PBEsol run on SnInAg2 (#10), 3 + 3 superlattice finished: calculated E_g = 0.00 eV
PBE0@PBE run on ordered MoS1.5Se0.5 (#156) finished: calculated E_g = 1.82 eV [experimental value: MoS1.5Se0.5 (alloy, P63/mmc): optical gap 1.79 eV (1 layer, photoluminescence)]